DFT results

Measurements on MgV2O6 (C2/m) find a = 9.296, b = 3.5, c = 6.741 Å (monoclinic brannerite-type, powder XRD, on the paper's own axes). With BEEF-vdW, we obtain for brannerite-type magnesium metavanadate (C2/m, #12) (remark: it relaxed far from the starting structure) a unit-cell edge length a of 10.361 Å, a b-axis length of 3.153 Å, a c of 8.495 Å and a unit cell parameter beta of 112.15 degrees.
In the lab, OsSi (P213) shows a band gap of 0.34 eV (cubic). With HLE17, we obtain for FeSi-type osmium monosilicide (P2$_{1}$3, #198) (r²SCAN-relaxed geometry) a theoretical bandgap of 0.41 eV.
Calculations on wakefieldite (yttrium orthovanadate) with PBE+D3 (remark: the highest of several in any direction) yield a zone-center LO phonon frequency of 941 cm-1.
With RPBE, we obtain for ferric selenite (P6$_{3}$/m, #176) a theoretical minimum direct energy gap of 1.23 eV.
With vdW-DF-cx, we obtain for Pd2HfGa (Fm-3m) a magnetic moment of 0.00 μB/atom.
In experiments on CoPS3 (C2/m), the ordered moment is 3.5 μB (monoclinic layered, single crystal, for Co, 10 K, single-crystal neutron diffraction). Calculations on cobalt phosphorus trisulfide (C2/m, #12) with r2SCAN+D3 (remark: D3 may have made this false) yield a Co spin moment of 2.44 Bohr magnetons.
In the lab, ZrCr2 (Fd-3m) shows a = 7.207 Å (C15). With optB86b-vdW, we obtain for C15 ZrCr$_{2}$ a unit-cell edge length a of 7.086 Å.
Experiment gives FeB (Pnma) an ordered moment of 1.1 μB (for Fe, 4 K, magnetisation). Calculations on B27 iron monoboride with optB88-vdW yield a Fe spin moment of 1.20 Bohr magnetons.
Measurements on SrSe (Fm-3m) find a bulk modulus of 46.7 GPa (298 K, isothermal). Calculations on rock-salt SrSe (Fm-3m) with optB86b-vdW yield a bulk modulus B$_{0}$ of 45 GPa.
Experimentally, KZnF3 (Pm-3m) has a bulk modulus of 79.97 GPa (cubic perovskite, 295 K, adiabatic, from single-crystal elastic constants, ultrasonic pulse). With MS2, we obtain for perovskite potassium zinc fluoride (Pm$\bar{3}$m, #221) a bulk modulus B$_{0}$ of 82 GPa.
Measurements on ErPt2 (Fd-3m) find a formation enthalpy of -323.3 kJ/mol (powder, direct synthesis calorimetry). Calculations on ErPt$_{2}$ Laves phase with OFR2 yield an E$_{f}$ of -1.15 eV per atom.
When CsBr (Pm-3m) is measured, the longitudinal speed of sound is 2.478 km/s (CsCl type, single crystal, 298 K, Hill average of single-crystal constants, ultrasonic pulse), the transverse speed of sound is 1.413 km/s (CsCl type, single crystal, 286 K, Hill average of single-crystal constants, ultrasonic pulse) and the Debye temperature is 137.2 K (CsCl type, single crystal, 286 K, from elastic constants, Hill average of single-crystal constants, ultrasonic pulse). With rVV10, we obtain for B2 cesium bromide a P-wave velocity of 2.69 km s⁻¹, a v$_{T}$ of 1.53 km s⁻¹ and a Debye temperature θ$_{D}$ of 149 K.
When LiBO2 (P21/c) is measured, the optical gap is 7.56 eV (vacuum-UV transmission cutoff). Calculations on lithium metaborate (P2$_{1}$/c, #14) with vdW-DF3-opt2 yield a theoretical bandgap of 5.66 eV.
With BEEF-vdW, we obtain for Rb2In2(Te4O10)(TeO3)2 (P-1) a unit-cell edge length a of 5.876 Å, a b-axis length of 7.824 Å, a c of 11.383 Å, a unit cell angle ∠(b, c) of 80.02 degrees, a unit cell parameter beta of 89.41 degrees and a unit cell angle ∠(a, b) of 70.43 degrees.
With B3LYP, we obtain for stibnite antimony trisulfide (Pnma, #62) (remark: from a calculation that gave no moduli) a C$_{11}$ of 5.1 GPa, a C$_{12}$ of 3.9 GPa, a C$_{13}$ of 3.1 GPa, a C$_{33}$ of 14.1 GPa, a C$_{44}$ of 13.7 GPa and a C$_{66}$ of -1.9 GPa.
When ScRh3 (Pm-3m) is measured, a = 3.909 Å (diffraction). With DFT (LDA), we obtain for L12 ScRh$_{3}$ a unit-cell edge length a of 3.838 Å.